Calculated properties

Compound; Symmetry; System; measured; Functional; Remark; Result
WC-type TeZr; -; neutral Te self-interstitial (Te_i), simulation box of 36 atoms; -; PBEsol; -; density of states within about 0.4 eV of the Fermi level 0.329 states/eV per atom
Nb2Se5Te3W2; P3m1, #156; -; -; rev-vdW-DF2; -; "lattice constant a 3.462 Å; lattice constant c 26.58 Å"
ordered GaTe0.5Se0.5; P3m1, #156; -; GaTe0.5Se0.5 (alloy, monoclinic, C2/m): band gap 1.8 eV (nanostructure, photoluminescence); PBE+D3(BJ); -; calculated smallest direct gap 0.345 eV
Al4Ga3Tl; R-3m, #166; -; -; PBEsol; doubtful; mean distance to the nearest neighbour 2.961 Å
YScTaNbO8; P2; -; -; r²SCAN; -; mean electron effective mass 2.25 m_e
ordered WSe1.5Te0.5; -; nanosheet; -; PBEsol; -; hole mass (harmonic mean over directions) 0.465 m_e
CdHgBeTe3; P3m1; (11-20) surface, 4.5 Å film; -; PBE; -; electron affinity 3.52 eV
N2Na3O6P(010) surface; Imm2, #44; 10.5 Å thick film; -; PBEsol; -; ionization energy 5.29 eV
3R-CaSi2; R-3m; neutral C interstitial, under -1.2% of biaxial strain in the (0001) plane, 48-atom cell, Si-rich; -; PBEsol; -; formation energy 2.35 eV
Bi2InS2SbTe4; Pm, #6; nanosheet, 1L; -; PBE+D3(BJ); -; formation energy -0.23 eV/atom
Ge6Si5Sn; Pmm2, #25; neutral Si self-interstitial (Si_i), 24-atom supercell, referenced to the pure elements; -; r²SCAN; doubtful: it includes the strain energy of another functional's geometry; formation energy 4.03 eV
AlBa2Sb; Amm2, #38; -; -; PBE; doubtful: the average over energy may be far from the value at the Fermi level itself, and can even change the other way; density of states within about 0.4 eV of the Fermi level 0.718 states/eV per atom
GeN4Si2(010) surface; P2_1/m, #11; 4.4 Å thick film; -; PBE0@PBE; -; ionization energy 7.15 eV
PTa(11-20) surface; P-6m2, #187; 6.6 Å thick film; -; LDA; doubtful; density of states within about 0.2 eV of the Fermi level 0.551 states/eV per atom
ordered CsCl0.2Br0.8(100) surface; I4/m, #87; 16.9 Å thick film; -; PBE; doubtful: it includes the strain energy of another functional's geometry; surface energy 0.14 J/m2
InN4Sc2Y; I-4m2, #119; neutral Y vacancy (V_Y), simulation box of 32 atoms; -; PBEsol; doubtful: the moment doesn't fit the electron count, so bands are partly filled on this k-mesh; "calculated widest gap near the Fermi level 0.843 eV; calculated gap between filled and empty levels 0.000 eV"
ordered WS1.5Se0.5; P3m1, #156; vanadium at the W position (site 2 of 4), doped with 25% vanadium; -; PBE+D3(BJ); doubtful: the moment doesn't fit the electron count, so bands are partly filled on this k-mesh; "net spin moment of the cell 0.820 μB; largest spin moment on one atom 0.756 μB"
GeN2Zn; R-3m, #166; -; GeN2Zn (Pna21): band gap 3.3 eV (approximate value); r²SCAN; -; calculated band gap 1.26 eV
ordered GaAs0.5Sb0.5(11-20) surface; P3m1, #156; 4.2 Å thick film; -; PBE; -; electron affinity 3.73 eV
SnC; P63mc; (10-10) surface, 9.2 Å film, hydrogen-capped; -; vdW-DF-C09; -; calculated smallest direct gap 1.982 eV
anti-PbCl2-type Cs2Se(001) surface; -; 10.7 Å thick film; -; r²SCAN; -; ionization energy 2.81 eV
HfO3Se5Ta3; Pmm2, #25; -; -; PBEsol; -; density of states within about 0.4 eV of the Fermi level 0.291 states/eV per atom
Ge4SSeTe2; P2_1/m, #11; nanosheet, N = 2 layers; -; rev-vdW-DF2; -; cleavage energy 0.56 J/m2
IMgScSe2(100) surface; I-4m2, #119; 6.4 Å thick film; -; PBEsol; -; "mean distance to the nearest neighbour 2.611 Å; distance between the film's outermost nuclei 6.438 Å; shortest distance between two atoms 2.428 Å"
HfZrGe2S2; P4mm; -; -; SCAN; doubtful; density of states within about 0.4 eV of the Fermi level 0.179 states/eV per atom
ThRhGa; P-62m; (10-10) surface, 6.1 Å film; -; r²SCAN; -; work function 2.76 eV
ZrSnS4; P2/m; sheet, 1 layer; -; B3LYP; -; ionization energy 7.39 eV
CGe3; P3m1, #156; neutral H in an interstitial position (H_i), simulation box of 36 atoms; -; PBEsol; -; largest shift of a host atom 0.627 Å
alpha′-CoFe; -; -; ordered moment 2.9 μB (for Fe, ordered alloy, neutron diffraction and magnetometer); WC; -; largest spin moment on one atom 2.765 μB
MoReS4; Pm; sheet, 2 layers; -; r²SCAN+D3(BJ)-ATM; -; density of states within about 0.2 eV of the Fermi level 0.511 states/eV per atom
AlO6Sr2Ta; C2/m, #12; Pb at the Al position (Pb_Al), 1 out of 4; -; PBEsol; doubtful; "net spin moment of the cell 0.106 μB; largest spin moment on one atom 0.032 μB"
MgN4Si2Zn; P2_1, #4; neutral antisite Si on the N sublattice (Si_N) (site 2 of 4), simulation box of 32 atoms; -; PBEsol; -; "net spin moment of the cell 1 μB; largest spin moment on one atom 0.180 μB"